Crystal & Space group & Case & Functional & Volume [Å³/atom] & experiment \\
\hline
SnSb2Se3S & P21/m & - & r2SCAN+rVV10 & 27.2 & - \\
hexagonal SnSi6 & #194 & - & r2SCAN & 20.8 & - \\
tetragonal MgZr3N4 & #139 & - & r2SCAN & 11.7 & - \\
orthorhombic barium metasilicate & - & - & r2SCAN & 16.1 & - \\
triclinic Mn4Al11 & - & no spin & r2SCAN & 13.7 & Mn4Al11 (P-1): volume 14.45 Å³/atom (diffraction) \\
orthorhombic ScTi2CN2 & #71 & - & r2SCAN & 10.3 & - \\
trigonal InTaF8 & #165 & - & r2SCAN+rVV10 & 13.2 & - \\
triclinic Pd2InF7 & #2 & - & r2SCAN & 14.1 & - \\
monoclinic LuIrO4 & #14 & - & r2SCAN & 12.2 & - \\
monoclinic BaSi(PO4)2 & #12 & - & r2SCAN+rVV10 & 12.3 & - \\
(O2)Te16O32F30 & P1 & - & HSE06 & 17.9 & - \\
trigonal Sn2OS3 & #147 & - & r2SCAN+rVV10 & 21.0 & - \\
Nb4Fe3Ge & Im-3m & - & r2SCAN & 15.2 & - \\
YNi4PSe4 & C2/m & - & r2SCAN+rVV10 & 18.2 & - \\
rhombohedral W4B6O15 & #146 & - & r2SCAN+U & 11.8 & - \\
orthorhombic RbBC8 & #40 & - & r2SCAN+rVV10 & 14.0 & - \\
orthorhombic cadmium selenate (CdSeO4) & #63 & - & r2SCAN+rVV10 & 13.9 & - \\
monoclinic HfWO5 & #9 & - & r2SCAN+rVV10 & 12.5 & - \\
triclinic Cu2ZrGeO6 & #1 & - & r2SCAN & 11.0 & - \\
triclinic Mn2Al2O7 & #2 & - & r2SCAN & 9.0 & - \\
trigonal Ag3ZrNbS5 & #143 & - & r2SCAN+rVV10 & 20.5 & - \\
Nb2VO5 & Cmc21 & - & r2SCAN+U & 11.5 & - \\
orthorhombic K2TiO2Te & #63 & - & r2SCAN+rVV10 & 23.6 & - \\
monoclinic SbAsTe2Se & #12 & - & r2SCAN+rVV10 & 29.2 & - \\
tetragonal Ba4Mn2TiSbO11 & #109 & - & r2SCAN & 14.0 & - \\
tetragonal YMo4N5 & #123 & - & r2SCAN & 11.9 & - \\
SnSi & F-43m & no spin & r2SCAN & 27.2 & - \\
RbFeO2 & P42/ncm & - & r2SCAN+U & 18.5 & RbFeO2 (Pbca): volume 16.86 Å³/atom (298 K, diffraction) \\
1T-cobalt disulphide & - & - & r2SCAN+rVV10 & 14.9 & CoS2 (Pa-3): volume 14.16 Å³/atom (295 K, diffraction) \\
orthorhombic Sr2FeCrO5 & #46 & - & r2SCAN+U & 13.3 & - \\
trigonal Sc3InSe6 & #156 & - & r2SCAN+rVV10 & 25.6 & - \\
triclinic GaP3N6 & #1 & - & r2SCAN+rVV10 & 10.7 & - \\